Calculated properties

Crystal; Space group; System; Method; Remark; Result; experiment
γ-copper(I) iodide; F-43m; -; HSE06 hybrid DFT; -; volume 28.3 Å³ per atom; volume = 27.74 Å³/atom (diffraction)
Cd4ZnSSe4; R3m; -; DFT (PBEsol); -; lowest optical phonon at the zone centre (negative if imaginary) 24.99 cm⁻¹; -
ZrPdAg; P4/nmm; -; DFT (PBEsol); -; "resistivity from phonons at 300 K (in the basal plane) 21.60 μΩ cm; resistivity from phonons at 300 K (along c) 26.95 μΩ cm; electron-phonon coupling constant λ 0.364; electrons' mean free path at 300 K 8.119 nm"; -
lithium niobite (LiNbO2); -; -1% biaxial strain in the (10-10) plane; HISS; without LO-TO splitting; highest zone-center phonon 767 cm⁻¹; -
Sn4S5; I4/m; +1.2% biaxial strain in the (110) plane; DFT-LDA; -; "density of states within about 0.2 eV of the Fermi level 0.440 states/eV per atom; energy relative to the unstrained cell 2.087 meV/atom; mean in-plane stress, positive in tension 1.126 GPa"; -
Sr4N2Se; Cmcm; -; r2SCAN meta-GGA; -; lowest optical phonon at the zone centre (negative if imaginary) 37.49 cm⁻¹; -
Mg2PbS3; P-3m1; -; DFT (PBEsol); without LO-TO splitting; highest zone-center phonon 343 cm⁻¹; -
Pd2Ni2GeSi; P4mm; -; optB88-vdW; doubtful: it includes the strain energy of another functional's geometry; formation energy -0.50 eV per atom; -
LaGaSe2; Pmc21; -; PET-OMat-S (machine-learned potential); -; bulk modulus 56 GPa; -
MgBeGe2As4; I-4; -; HSE06 hybrid DFT; -; theoretical smallest direct gap 1.539 eV; -
BaHBrCl; Pm; at 2 GPa; r2SCAN meta-GGA; -; lowest optical phonon at the zone centre (negative if imaginary) 50.29 cm⁻¹; -
MoNb5N6; P-62m; -; DFT (PBEsol); -; "lowest optical phonon at the zone centre (negative if imaginary) 187.4 cm⁻¹; resistivity from phonons at 300 K (in the basal plane) 14.44 μΩ cm; resistivity from phonons at 300 K (along c) 23.60 μΩ cm; electron-phonon coupling constant λ 0.179; electrons' mean free path at 300 K 15.10 nm"; -
Hf2ZrAl3; Cmmm; -; PET-OMat-S (machine-learned potential); -; volume 19.0 Å³ per atom; -
Al2Ga2NAs3; Pmm2; -; PET-OMat-S (machine-learned potential); -; formation energy -0.33 eV per atom; -
HgTl2SnI4; C2/m; -; OFR2; -; hole mass (harmonic mean over directions) 0.525 m_e; -
titanium (Ti); P6/mmm; -; MACE-MPA-0 (machine-learned potential); -; lowest optical phonon at the zone centre (negative if imaginary) 86.34 cm⁻¹; -